Calculated properties

| compound | space group | case | functional | remark | result | lab value |
|---|---|---|---|---|---|---|
| Li25Zr12CN23 | Cm | - | r²SCAN | - | shear modulus G 121 GPa; elastic modulus 282 GPa | - |
| 2H-LaBr2 | P63/mmc | - | r2SCAN+D4 | - | enthalpy of formation -2.1 eV/atom | - |
| Al7Ga7YbSiAs16 | C2 | - | HSE06 | - | enthalpy of formation -0.5 eV/atom | - |
| tetragonal BaO2 | I4/mmm | - | r2SCAN+U+rVV10 | - | magnetization M 0.0 Bohr magnetons per atom | - |
| NiRaO3 | P63/mmc | - | r2SCAN+U | - | Wulff-shape surface energy Σγ_hkl A_hkl/ΣA_hkl 0.87 J/m2; Wulff area fraction of the main facet family 70 %; flatness of the equilibrium crystal shape 1; particle elongation (Gibbs–Wulff construction) 2.43; sphericity of the Wulff shape 0.85; E_form (5 nm NP) -1.708 eV/atom | - |
| SrMgCl4 | I41/a | (001) surface | r2SCAN+rVV10 | - | IP 8.0 eV | - |
| η-Cu2Ti4O | - | - | r²SCAN | the magnetic order is undecided | maximum on-site magnetic moment 0.38 μ_B; saturation magnetization 0.28 T; magnitude of the spin polarisation P at the Fermi energy 23 %; FM stabilisation energy against the most favourable competing order 3 meV per magnetic atom | - |
| AgIn5Hf2B8O24 | P63/m | - | r²SCAN | - | magnetization M 0.0 Bohr magnetons per atom | - |
| 1T-VS2 | P-3m1 | - | r2SCAN+rVV10 | - | theoretical energy band gap 0.0 eV | - |
| α-Fe2O3 | - | (01-12)-oriented surface | r²SCAN | - | IP 5.7 eV | Fe2O3 (hematite (alpha, corundum type), R-3c): ionisation energy 6.6 eV (film, photoelectron spectroscopy) |
| Al2Ga8Be6Mg3N16 | P-3m1 | - | r²SCAN | - | magnetization M 0.0 Bohr magnetons per atom | - |
| MnFe2Si | P42/mmc | (102)-oriented surface | r²SCAN | - | workfunction 4.3 eV | - |
| SrHfB2O6 | P-31c | - | r2SCAN+rVV10 | - | shear modulus G 48 GPa; elastic modulus 126 GPa | - |
| Fe2Sc2I | P63/mmc | face: (0 0 1) | r2SCAN, with faces that a learned potential relaxed and DFT didn't | - | formation energy of a 5 nm nanoparticle from MLIP-relaxed slabs (no DFT relaxation) -0.166 eV/atom | - |
| Co2BiSbS2 | P21 | (001)-oriented surface, NSP calculation | r2SCAN+rVV10 | - | surface energy γ 1.0 J/m2 | - |
| Eu2Te4O11 | C2/c | - | r²SCAN | - | average volume per atom 15 A^3/atom | volume 14.77 Å³/atom (diffraction) |
| Co4Ge3As | Pm | (101)-oriented surface | r²SCAN | - | surface energy γ 1.6 J/m2 | - |
| Ag4Sr12Te15 | C2/m | - | r²SCAN | - | shear modulus G 13 GPa; elastic modulus 34 GPa | - |
| SiC | R3m | (11-20) surface, against: water | HSE06, as a correction to r2SCAN+rVV10 | - | ionisation potential at the HSE06 level 6.31 eV; electron affinity χ calculated with HSE06 3.42 eV | SiC (4H, P63mc): electron affinity 3.2 eV; SiC (cubic, F-43m): ionisation energy 7 eV (photoemission threshold) |
| InAs3O9 | Pna21 | - | r²SCAN | - | magnetization M 0.0 Bohr magnetons per atom | - |
| NiBaO2 | Cmcm | carriers: electrons | HSE06 with spin-orbit coupling where it matters, at 300 K | - | electron density-of-states effective mass (HSE06) 1.25 m₀ | - |
| Mg2Ti3N2 | P63/mmc | - | r²SCAN | - | frequency of the highest optical mode at q = 0 neglecting LO–TO splitting 568 cm-1 | - |
| Dy2Ni4H | Imm2 | - | r²SCAN | - | enthalpy of formation -0.4 eV/atom | - |
| Y4Mg3S9 | I41/amd | - | r²SCAN | - | magnetization M 0.0 Bohr magnetons per atom | - |
| Ca3Ag8BeV16O48 | P1 | - | r2SCANh | - | average volume per atom 14 A^3/atom | - |
| Cs2Mn4Se5 | I4/m | - | r2SCAN+rVV10 | - | magnetization M 0.0 Bohr magnetons per atom | - |
| Zr2Hf2RbN5 | R3m | - | r²SCAN | - | magnetization M 0.0 Bohr magnetons per atom | - |
| BiPb2TlCs4F12 | R-3 | (10-14)-oriented surface | r²SCAN | from the mean of two faces 0.6 eV apart | ionisation potential from a semi-local functional 4.65 eV; semilocal EA 0.70 eV | - |
| In4CsSb5 | Pm | - | r2SCAN+rVV10 | - | magnetization M 0.0 Bohr magnetons per atom | - |
| Al3Ga5PdO14 | Cm | - | DD-r2SCANH with spin-orbit coupling | - | theoretical energy band gap 4.2 eV | - |
| FeNi4O5 | I4/m | - | r2SCAN+U | - | enthalpy of formation -1.3 eV/atom | - |
| Ta2NiOs3Rh2 | P4mm | - | r²SCAN | - | calculated density 17.36 g/cm³; cohesion energy 7.33 eV/atom; density of states at the Fermi level 0.791 per eV per atom | - |